As measured, In (I4/mmm) has a plasma energy of 10.9 eV (unrestricted Drude plus two-Lorentz fit). r2SCAN gives indium (R3̄m) an unscreened plasma frequency of 9.76 eV, a √⟨v_F²⟩ of 14.7 ×10⁵ m/s, a figure of merit ρ0λ of 8.01 ×10⁻¹⁶ Ω m², an ωp,min of 9.51 eV, a ħω_p (max) of 10.22 eV and a product of resistivity and electron mean free path along the most favourable axis of 7.50 ×10⁻¹⁶ Ω m².

r2SCAN gives Sr6AgGa (I4/mmm) an unscreened plasma frequency of 1.73 eV, a √⟨v_F²⟩ of 3.08 ×10⁵ m/s, a figure of merit ρ0λ of 56.7 ×10⁻¹⁶ Ω m², an ωp,min of 0.79 eV, a ħω_p (max) of 2.05 eV and a product of resistivity and electron mean free path along the most favourable axis of 42.2 ×10⁻¹⁶ Ω m².

r2SCAN+rVV10 predicts that Ba₂TaS₄ (I4/mmm) has an unscreened plasma frequency of 2.61 eV, a √⟨v_F²⟩ of 5.05 ×10⁵ m/s, a figure of merit ρ0λ of 40.6 ×10⁻¹⁶ Ω m², an ωp,min of 0.29 eV, a ħω_p (max) of 3.19 eV and a product of resistivity and electron mean free path along the most favourable axis of 27.2 ×10⁻¹⁶ Ω m².

r2SCAN predicts that Mn3Co4Al (I4/mmm) has an unscreened plasma frequency of 2.34 eV, a √⟨v_F²⟩ of 2.27 ×10⁵ m/s, a figure of merit ρ0λ of 23.7 ×10⁻¹⁶ Ω m², an ωp,min of 2.13 eV, a ħω_p (max) of 2.44 eV and a product of resistivity and electron mean free path along the most favourable axis of 21.2 ×10⁻¹⁶ Ω m².

r2SCAN gives Pt₅GaBi (P4/mmm) an unscreened plasma frequency of 2.78 eV, a √⟨v_F²⟩ of 4.17 ×10⁵ m/s, a figure of merit ρ0λ of 30.0 ×10⁻¹⁶ Ω m², an ωp,min of 2.62 eV, a ħω_p (max) of 2.86 eV and a product of resistivity and electron mean free path along the most favourable axis of 27.3 ×10⁻¹⁶ Ω m².

r2SCAN gives YCuIn (P6̄2m) an unscreened plasma frequency of 3.64 eV, a √⟨v_F²⟩ of 5.31 ×10⁵ m/s, a figure of merit ρ0λ of 20.3 ×10⁻¹⁶ Ω m², an ωp,min of 2.41 eV, a ħω_p (max) of 5.31 eV and a product of resistivity and electron mean free path along the most favourable axis of 10.1 ×10⁻¹⁶ Ω m².

r2SCAN predicts that Ta₆CoGa₂ (P6̄2m) has an unscreened plasma frequency of 3.68 eV, a √⟨v_F²⟩ of 4.00 ×10⁵ m/s, a figure of merit ρ0λ of 15.6 ×10⁻¹⁶ Ω m², an ωp,min of 2.04 eV, a ħω_p (max) of 5.68 eV and a product of resistivity and electron mean free path along the most favourable axis of 6.70 ×10⁻¹⁶ Ω m².

r2SCAN gives Y₅Pd₂Al (I4/mcm) an unscreened plasma frequency of 2.13 eV, a √⟨v_F²⟩ of 2.14 ×10⁵ m/s, a figure of merit ρ0λ of 25.9 ×10⁻¹⁶ Ω m², an ωp,min of 2.07 eV, a ħω_p (max) of 2.25 eV and a product of resistivity and electron mean free path along the most favourable axis of 24.0 ×10⁻¹⁶ Ω m².

r2SCAN gives CoRh₂Ir (Pmmm) an unscreened plasma frequency of 4.95 eV, a √⟨v_F²⟩ of 3.29 ×10⁵ m/s, a figure of merit ρ0λ of 7.47 ×10⁻¹⁶ Ω m², an ωp,min of 4.03 eV, a ħω_p (max) of 6.34 eV and a product of resistivity and electron mean free path along the most favourable axis of 5.06 ×10⁻¹⁶ Ω m².

r2SCAN+U predicts that SrAmVO4 (I4mm) has an unscreened plasma frequency of 1.34 eV, a √⟨v_F²⟩ of 1.26 ×10⁵ m/s, a figure of merit ρ0λ of 37.5 ×10⁻¹⁶ Ω m², an ωp,min of 0.33 eV, a ħω_p (max) of 1.62 eV and a product of resistivity and electron mean free path along the most favourable axis of 25.8 ×10⁻¹⁶ Ω m².

r2SCAN gives SrPd₆As₄ (P6̄m2) an unscreened plasma frequency of 3.59 eV, a √⟨v_F²⟩ of 4.00 ×10⁵ m/s, a figure of merit ρ0λ of 16.2 ×10⁻¹⁶ Ω m², an ωp,min of 3.28 eV, a ħω_p (max) of 4.15 eV and a product of resistivity and electron mean free path along the most favourable axis of 12.8 ×10⁻¹⁶ Ω m².

r2SCAN predicts that La₄Zn₅Ge₆ (Cmc2₁) has an unscreened plasma frequency of 1.13 eV, a √⟨v_F²⟩ of 3.47 ×10⁵ m/s, a figure of merit ρ0λ of 144 ×10⁻¹⁶ Ω m², an ωp,min of 0.84 eV, a ħω_p (max) of 1.47 eV and a product of resistivity and electron mean free path along the most favourable axis of 92.8 ×10⁻¹⁶ Ω m².

r2SCAN gives Ba₂CuGa₅ (Cmcm) an unscreened plasma frequency of 2.59 eV, a √⟨v_F²⟩ of 4.01 ×10⁵ m/s, a figure of merit ρ0λ of 32.0 ×10⁻¹⁶ Ω m², an ωp,min of 1.82 eV, a ħω_p (max) of 3.01 eV and a product of resistivity and electron mean free path along the most favourable axis of 24.1 ×10⁻¹⁶ Ω m².

r2SCAN gives pyrite-type nickel diarsenide an unscreened plasma frequency of 2.39 eV, a √⟨v_F²⟩ of 3.97 ×10⁵ m/s and a figure of merit ρ0λ of 35.6 ×10⁻¹⁶ Ω m².

r2SCAN predicts that Sr2SnN2 (Cmce) has an unscreened plasma frequency of 0.97 eV, a √⟨v_F²⟩ of 3.83 ×10⁵ m/s, a figure of merit ρ0λ of 224 ×10⁻¹⁶ Ω m², an ωp,min of 0.27 eV, a ħω_p (max) of 1.52 eV and a product of resistivity and electron mean free path along the most favourable axis of 97.0 ×10⁻¹⁶ Ω m².

r2SCAN gives Pt₃Sn₂Bi (Cmcm) an unscreened plasma frequency of 4.67 eV, a √⟨v_F²⟩ of 6.72 ×10⁵ m/s, a figure of merit ρ0λ of 16.8 ×10⁻¹⁶ Ω m², an ωp,min of 4.20 eV, a ħω_p (max) of 4.90 eV and a product of resistivity and electron mean free path along the most favourable axis of 15.4 ×10⁻¹⁶ Ω m².

r2SCAN predicts that YCu4Zn8 (I4/mmm) has an unscreened plasma frequency of 4.94 eV, a √⟨v_F²⟩ of 5.63 ×10⁵ m/s, a figure of merit ρ0λ of 12.3 ×10⁻¹⁶ Ω m², an ωp,min of 4.81 eV, a ħω_p (max) of 5.19 eV and a product of resistivity and electron mean free path along the most favourable axis of 11.3 ×10⁻¹⁶ Ω m².

r2SCAN gives Na₄Np₃TiS₈ (R3̄m) an unscreened plasma frequency of 0.29 eV, a √⟨v_F²⟩ of 1.43 ×10⁵ m/s, a figure of merit ρ0λ of 912 ×10⁻¹⁶ Ω m², an ωp,min of 0.14 eV, a ħω_p (max) of 0.34 eV and a product of resistivity and electron mean free path along the most favourable axis of 668 ×10⁻¹⁶ Ω m².

r2SCAN gives Zr2Ru5B2P (P4/mbm) an unscreened plasma frequency of 2.88 eV, a √⟨v_F²⟩ of 3.30 ×10⁵ m/s, a figure of merit ρ0λ of 21.8 ×10⁻¹⁶ Ω m², an ωp,min of 1.91 eV, a ħω_p (max) of 4.19 eV and a product of resistivity and electron mean free path along the most favourable axis of 11.3 ×10⁻¹⁶ Ω m².

r2SCAN predicts that NbCrNi (Amm2) has an unscreened plasma frequency of 2.13 eV, a √⟨v_F²⟩ of 1.57 ×10⁵ m/s, a figure of merit ρ0λ of 18.9 ×10⁻¹⁶ Ω m², an ωp,min of 2.01 eV, a ħω_p (max) of 2.24 eV and a product of resistivity and electron mean free path along the most favourable axis of 17.9 ×10⁻¹⁶ Ω m².

r2SCAN gives BaLaAu₂Sn₂ (P3̄m1) an unscreened plasma frequency of 2.55 eV, a √⟨v_F²⟩ of 4.16 ×10⁵ m/s, a figure of merit ρ0λ of 35.5 ×10⁻¹⁶ Ω m², an ωp,min of 2.15 eV, a ħω_p (max) of 2.72 eV and a product of resistivity and electron mean free path along the most favourable axis of 33.0 ×10⁻¹⁶ Ω m².

r2SCAN predicts that WNiPd₄ (C2/c) has an unscreened plasma frequency of 3.19 eV, a √⟨v_F²⟩ of 2.57 ×10⁵ m/s, a figure of merit ρ0λ of 14.1 ×10⁻¹⁶ Ω m², an ωp,min of 2.58 eV, a ħω_p (max) of 3.74 eV and a product of resistivity and electron mean free path along the most favourable axis of 10.7 ×10⁻¹⁶ Ω m².

r2SCAN predicts that Y₂CrTcSi₂C (Cm) has an unscreened plasma frequency of 2.07 eV, a √⟨v_F²⟩ of 2.27 ×10⁵ m/s, a figure of merit ρ0λ of 28.5 ×10⁻¹⁶ Ω m², an ωp,min of 1.25 eV, a ħω_p (max) of 3.09 eV and a product of resistivity and electron mean free path along the most favourable axis of 13.5 ×10⁻¹⁶ Ω m².

r2SCAN predicts that MoCrMnGa (F4̄3m) has an unscreened plasma frequency of 3.73 eV, a √⟨v_F²⟩ of 2.92 ×10⁵ m/s, a figure of merit ρ0λ of 12.1 ×10⁻¹⁶ Ω m² and a degree of transport spin polarisation of -37 %.

r2SCAN gives CaCr₄S₈ (R3̄m) an unscreened plasma frequency of 0.93 eV, a √⟨v_F²⟩ of 1.17 ×10⁵ m/s, a figure of merit ρ0λ of 72.7 ×10⁻¹⁶ Ω m², an ωp,min of 0.74 eV, a ħω_p (max) of 1.02 eV and a product of resistivity and electron mean free path along the most favourable axis of 63.6 ×10⁻¹⁶ Ω m².

r2SCAN predicts that Y₃PdCu₂ (P4/mmm) has an unscreened plasma frequency of 4.95 eV, a √⟨v_F²⟩ of 5.33 ×10⁵ m/s, a figure of merit ρ0λ of 11.3 ×10⁻¹⁶ Ω m², an ωp,min of 4.15 eV, a ħω_p (max) of 5.30 eV and a product of resistivity and electron mean free path along the most favourable axis of 9.98 ×10⁻¹⁶ Ω m².

r2SCAN predicts that Zr₅Al₃C (P6₃/mcm) has an unscreened plasma frequency of 3.37 eV, a √⟨v_F²⟩ of 3.47 ×10⁵ m/s, a figure of merit ρ0λ of 16.8 ×10⁻¹⁶ Ω m², an ωp,min of 2.00 eV, a ħω_p (max) of 5.10 eV and a product of resistivity and electron mean free path along the most favourable axis of 7.62 ×10⁻¹⁶ Ω m².

r2SCAN predicts that Sc₂Au₂Al (P4/mbm) has an unscreened plasma frequency of 4.17 eV, a √⟨v_F²⟩ of 4.54 ×10⁵ m/s, a figure of merit ρ0λ of 13.9 ×10⁻¹⁶ Ω m², an ωp,min of 3.16 eV, a ħω_p (max) of 5.66 eV and a product of resistivity and electron mean free path along the most favourable axis of 8.22 ×10⁻¹⁶ Ω m².

r2SCAN predicts that V₄SnC₂S (P6̄m2) has an unscreened plasma frequency of 3.14 eV, a √⟨v_F²⟩ of 3.17 ×10⁵ m/s, a figure of merit ρ0λ of 17.6 ×10⁻¹⁶ Ω m², an ωp,min of 1.35 eV, a ħω_p (max) of 3.73 eV and a product of resistivity and electron mean free path along the most favourable axis of 12.5 ×10⁻¹⁶ Ω m².

r2SCAN gives Cr4Fe (C2/m) an unscreened plasma frequency of 0.80 eV, a √⟨v_F²⟩ of 2.25 ×10⁵ m/s, a figure of merit ρ0λ of 257 ×10⁻¹⁶ Ω m², an ωp,min of 0.77 eV, a ħω_p (max) of 0.83 eV and a product of resistivity and electron mean free path along the most favourable axis of 197 ×10⁻¹⁶ Ω m².

r2SCAN gives Sc₆FeCo (I4/mmm) an unscreened plasma frequency of 2.52 eV, a √⟨v_F²⟩ of 2.89 ×10⁵ m/s, a figure of merit ρ0λ of 24.3 ×10⁻¹⁶ Ω m², an ωp,min of 2.16 eV, a ħω_p (max) of 2.69 eV and a product of resistivity and electron mean free path along the most favourable axis of 21.6 ×10⁻¹⁶ Ω m².

r2SCAN predicts that MnPt₂Au₆ (C2/m) has an unscreened plasma frequency of 4.83 eV, a √⟨v_F²⟩ of 6.90 ×10⁵ m/s, a figure of merit ρ0λ of 16.0 ×10⁻¹⁶ Ω m², an ωp,min of 4.46 eV, a ħω_p (max) of 5.24 eV and a product of resistivity and electron mean free path along the most favourable axis of 14.1 ×10⁻¹⁶ Ω m².